First-principles data

Calculations on Cs2HfCl6 (Fm-3m) with PET-MAD-S 1.6 (machine-learned potential) yield a formation energy from the elements of -2.35 eV atom⁻¹. With DFT (r2SCAN), we obtain for Na2YAsO4 (P2/m) a formation energy from the elements of -2.09 eV atom⁻¹. With RPA@r2SCAN, we obtain for tetragonal GaMnHf (I4mm) (remark: doubtful: it includes the strain energy of another functional's geometry) a formation energy from the elements of -0.26 eV atom⁻¹. With SCAN, we obtain for tetragonal PbRa2BaF8 (P4/mmm) (remark: doubtful: it includes the strain energy of another functional's geometry) a formation energy from the elements of -3.73 eV atom⁻¹. Calculations on tetragonal OsK2O2Br4 (I4/mmm) with MACE-MPA-0+D3(BJ) (machine-learned potential) yield a formation energy from the elements of -1.35 eV atom⁻¹. Calculations on tetragonal WTa2HfO10 (P4mm) with DFT (r2SCAN) yield a formation energy from the elements of -2.88 eV atom⁻¹. Calculations on PtNi2Si2 (P4/mbm) with OFR2 (remark: doubtful: it includes the strain energy of another functional's geometry) yield a formation energy from the elements of -0.48 eV atom⁻¹. Calculations on tetragonal Ge2C (I-4m2) with DFT (r2SCAN) yield a formation energy from the elements of 0.52 eV atom⁻¹. Calculations on BaAgC2 (P4/mmm) with DFT (PBEsol) yield a formation energy from the elements of 1.53 eV atom⁻¹. Calculations on rhombohedral ordered PbGe0.6Si0.4 (R3m) with DFT (LDA) (remark: doubtful: it includes the strain energy of another functional's geometry) yield a formation energy from the elements of 0.29 eV atom⁻¹. Calculations on IrRhCuGa (F-43m) with optB86b-vdW yield a formation energy from the elements of -0.25 eV atom⁻¹. Calculations on tetragonal Al4Hf2La (I4/mmm) with DFT (PBEsol) yield a formation energy from the elements of -0.36 eV atom⁻¹. With MACE-MPA-0 (machine-learned potential), we obtain for cubic PbZr3Sr4O12 (Im-3m) a formation energy from the elements of -2.95 eV atom⁻¹. Calculations on BaSr7Sn16 (Pm) with DFT (r2SCAN) yield a formation energy from the elements of -0.55 eV atom⁻¹. Calculations on tetragonal ordered In2.5Ga0.5S4 (I-4) with DFT (r2SCAN) yield a formation energy from the elements of -0.67 eV atom⁻¹. Calculations on YBiS2Se (P2/m) with r2SCAN+D3(BJ) yield a formation energy from the elements of -1.39 eV atom⁻¹. With PBEsol+D3(BJ), we obtain for SrLiO2 (P4/mmm) a formation energy from the elements of -2.00 eV atom⁻¹. Calculations on monoclinic AlGaInSb3 (Cc) with MACE-MPA-0 (machine-learned potential) yield a formation energy from the elements of -0.15 eV atom⁻¹. Calculations on cubic Ir7Ni (Fm-3m) with hybrid DFT (HSE06) yield a formation energy from the elements of 0.00 eV atom⁻¹. With r2SCAN-L, we obtain for orthorhombic Sn2Si (Imma) (remark: doubtful: it includes the strain energy of another functional's geometry) a formation energy from the elements of 0.13 eV atom⁻¹. Calculations on monoclinic SnPb2MgSe2S2 (P2/m) with vdW-DF3-opt1 yield a formation energy from the elements of -0.75 eV atom⁻¹. In the lab, PdCu (Pm-3m) shows a formation enthalpy of -25.3 kJ/mol. With hybrid DFT (HSE06), we obtain for hexagonal PdCu (P-6m2) (remark: doubtful: it includes the strain energy of another functional's geometry) a formation energy from the elements of -0.17 eV atom⁻¹. With MACE-MPA-0 (machine-learned potential), we obtain for orthorhombic NiMn3Lu2Ge4 (C222) a formation energy from the elements of -0.50 eV atom⁻¹. With MACE-MPA-0 (machine-learned potential), we obtain for tetragonal SnPd5Ge (P4/mmm) a formation energy from the elements of -0.51 eV atom⁻¹. With MACE-MPA-0 (machine-learned potential), we obtain for trigonal Mo4W3Ta2 (P-3m1) a formation energy from the elements of -0.12 eV atom⁻¹. Calculations on orthorhombic AlGaCuIr (Cmme) with hybrid DFT (HSE06) (remark: doubtful: it includes the strain energy of another functional's geometry) yield a formation energy from the elements of -0.65 eV atom⁻¹. With PET-OMAD-S (machine-learned potential), we obtain for Cd2Mg2SeTe3 (R3m) a formation energy from the elements of -0.67 eV atom⁻¹. Calculations on CuPdP (F-43m) with DFT (r2SCAN) yield a formation energy from the elements of -0.24 eV atom⁻¹. Calculations on monoclinic YH2S2Cl (P21/m) with DFT (r2SCAN) yield a formation energy from the elements of -1.35 eV atom⁻¹. Calculations on orthorhombic sodium tetrathiophosphate (Pmn21) with r2SCAN+D3(BJ) yield a formation energy from the elements of -1.06 eV atom⁻¹. With DFT (PBEsol), we obtain for rhombohedral AgAsO3 (R-3) a formation energy from the elements of -0.94 eV atom⁻¹. With DFT (r2SCAN), we obtain for tetragonal Al2AuZr (P4/mmm) a formation energy from the elements of -0.61 eV atom⁻¹.